Calculated properties

When Li4PbN2 [I4_1/amd] is calculated with MACE-MPA-0 (machine-learned potential), the c11 is 117.0 GPa, the c12 is 22.94 GPa, the c13 is 29.80 GPa, the c33 is 109.2 GPa and the c44 is -30.91 GPa.
We ran PBEsol+D3(BJ) on InGaAsSb [Pmm2] and found that its atomic volume is 27.4 Å^3/atom.
We ran PET-MAD-S 1.6 (machine-learned potential) on rock-salt indium arsenide [Fm-3m] and found that its atomic volume is 23.0 Å^3/atom. Experiment gives InAs (F-43m) a volume of 27.79 Å³/atom (diffraction).
We ran PET-OMAD-S (machine-learned potential) on Ge2Sn5C5 [Cm] (remark: doubtful: it relaxed to a cell whose proportions differ from the given one's by over 8%) and found that its formation energy per atom is 0.80 eV/atom.
When Cs2Cd2Cl3I3 [P-4m2] is calculated with DFT-PBEsol (remark: doubtful: the gap is so narrow that the bands may be inverted), the electron band mass is 0.15 m_e.
We ran DFT (LDA) on smithsonite (zinc carbonate) [R-3c] and found that its electron band mass is 0.68 m_e.
We ran SevenNet-l3i5 (machine-learned potential) on ScGaAl2N4 [P-42m] and found that its atomic volume is 11.9 Å^3/atom.
We ran DFT-PBEsol on CuPt-type InAlP2 and found that its ΘD (elastic) is 374.5 K.
When Cr3Si-type triniobium aluminide (ε_[110] = +1%, uniaxial) is calculated with PET-OMat-S (machine-learned potential), the atomic volume is 17.8 Å^3/atom.
We ran DFT-PBE on lanthanum scandate [P3m1] (lattice fixed to that of LaYO3) and found that its mean nearest-neighbour distance is 2.208 Å and its ⟨dNN⟩ (Sc site, 4-fold coordination) is 2.142 Å.
We ran DFT-PBE on HfO2 [P42/nmc] and found that its a-axis lattice constant is 3.605 Å, its unit cell dimension c is 5.229 Å and its ρ_calc is 10.29 g/cm^3. When HfO2 (phase not stated) is measured, the density is 10.108 g/cm³ (X-ray diffraction).
We ran MACE-MPA-0 (machine-learned potential) on ScZnAlC2 [P-4m2] (under an applied pressure of 4 GPa) (remark: without LO-TO splitting) and found that its highest Γ-point phonon frequency is 590 cm-1.
We ran r2SCAN+D3(BJ) on Ti3ReS8 [Pmm2] and found that its atomic volume is 18.6 Å^3/atom.
We ran DFT-PBE on strontianite (strontium carbonate) (lattice fixed to that of CaCO3) and found that its electron band mass is 1.11 m_e.
We ran GW (G0W0@PBE) on zinc silicon nitride [P3m1] (+0.75% isotropic strain within the (0001) plane) and found that its computed energy band gap is 1.89 eV.
When Cr2Zr2C3Si [P3m1] is calculated with SevenNet-0 (machine-learned potential), the bulk modulus B0 is 217 GPa.